{"compound": "GaAl2AsP2", "space_group": "No. 156", "method": "DFT-PBEsol", "volume [Å³ per atom]": 21.2}
{"compound": "HfZr3Ni4Sn4", "space_group": "No. 215", "method": "DFT (LDA)", "volume [Å³ per atom]": 18.1}
{"compound": "O1-LiTiS2", "system": "+0.8% biaxial strain in the (11-20) plane", "method": "DFT-r2SCAN", "volume [Å³ per atom]": 16.1, "experiment": "unstrained LiTiS2 (P-3m1): volume = 16.03 Å³/atom (diffraction)"}
{"compound": "δ-TiH2", "space_group": "Fm-3m", "method": "PET-OMAD-S (machine-learned potential)", "volume [Å³ per atom]": 7.0, "experiment": "volume = 7.42 Å³/atom (diffraction)"}
{"compound": "InGaAl2N4", "space_group": "No. 82", "method": "PET-MAD-S 1.6 (machine-learned potential)", "volume [Å³ per atom]": 11.8}
{"compound": "rock-salt BaSe", "space_group": "Fm-3m", "method": "MS2", "volume [Å³ per atom]": 36.3, "experiment": "volume = 35.94 Å³/atom (diffraction)"}
{"compound": "Li2PdO2", "space_group": "Immm", "system": "-0.75% uniaxial strain along [010]", "method": "MACE-MPA-0 (machine-learned potential)", "volume [Å³ per atom]": 10.8, "experiment": "unstrained Li2PdO2 (Immm): volume = 10.41 Å³/atom (diffraction)"}
{"compound": "sphalerite (ZnS)", "method": "PET-MAD-S 1.6 (machine-learned potential)", "volume [Å³ per atom]": 19.6, "experiment": "volume = 19.09 Å³/atom (diffraction)"}
{"compound": "CaF2-type CoSi2", "method": "DFT-r2SCAN", "volume [Å³ per atom]": 12.5, "experiment": "volume = 12.87 Å³/atom (diffraction)"}
{"compound": "calcite-type ScBO3", "method": "PET-OMAD-S (machine-learned potential)", "volume [Å³ per atom]": 9.9, "experiment": "volume = 9.93 Å³/atom (diffraction)"}
{"compound": "rock-salt CdS", "method": "DFT-r2SCAN", "volume [Å³ per atom]": 20.2, "experiment": "CdS (F-43m): volume = 24.81 Å³/atom (diffraction)"}
{"compound": "argutite (GeO2)", "system": "+3% biaxial strain in the (100) plane", "method": "PET-OMAD-S (machine-learned potential)", "volume [Å³ per atom]": 9.7, "experiment": "unstrained GeO2 (P42/mnm): volume = 9.20 Å³/atom (diffraction)"}
{"compound": "rock-salt LaP", "space_group": "Fm-3m", "system": "-1.5% uniaxial strain along [001]", "method": "DFT-r2SCAN", "volume [Å³ per atom]": 27.7, "experiment": "unstrained LaP (Fm-3m): volume = 27.18 Å³/atom (diffraction)"}
{"compound": "rock-salt TaC", "system": "+2.4% uniaxial strain along [001]", "method": "DFT-r2SCAN", "volume [Å³ per atom]": 11.3, "experiment": "unstrained TaC (Fm-3m): volume = 11.04 Å³/atom (diffraction)"}
{"compound": "HfAu2Zn", "space_group": "Fm-3m", "method": "PET-OMAD-S (machine-learned potential)", "volume [Å³ per atom]": 17.1}
{"compound": "HgCd2S3", "space_group": "P3m1", "method": "DFT-PBEsol", "volume [Å³ per atom]": 25.0}
{"compound": "B2 RhIn", "method": "optB88-vdW", "volume [Å³ per atom]": 17.2, "experiment": "volume = 16.32 Å³/atom (diffraction)"}
{"compound": "AuAg2Ga", "space_group": "No. 187", "method": "DFT-PBEsol", "volume [Å³ per atom]": 16.6}
{"compound": "fcc Ir", "space_group": "No. 225", "system": "+1.2% uniaxial strain along [001]", "method": "MEAM (force field)", "volume [Å³ per atom]": 14.2, "experiment": "unstrained Ir (Fm-3m): volume = 14.15 Å³/atom (diffraction)"}
{"compound": "K3P", "space_group": "No. 225", "method": "DFT-r2SCAN", "volume [Å³ per atom]": 30.8}
{"compound": "Nb2VB6", "space_group": "No. 166", "method": "PET-OMAD-S (machine-learned potential)", "volume [Å³ per atom]": 8.7}
{"compound": "α′-Ag3In", "space_group": "No. 221", "method": "DFT-r2SCAN", "volume [Å³ per atom]": 18.3, "experiment": "volume = 17.79 Å³/atom (diffraction)"}
{"compound": "hcp Cd", "space_group": "No. 194", "method": "DFT-PBEsol", "volume [Å³ per atom]": 21.1, "experiment": "volume = 21.59 Å³/atom (diffraction)"}
{"compound": "CaZn2Sb2", "space_group": "P-3m1", "system": "at 1.5 GPa", "method": "PET-MAD-S 1.6 (machine-learned potential)", "volume [Å³ per atom]": 24.7, "experiment": "CaZn2Sb2 (P-3m1) at ambient pressure: volume = 25.50 Å³/atom (diffraction)"}